How well do first-principles methods describe Hf3Mn2Ga6 (Pmmn)?

Volume: calculated: DFT (r2SCAN) 16.5 Å³/atom | expt.: 16.38 Å³/atom (diffraction)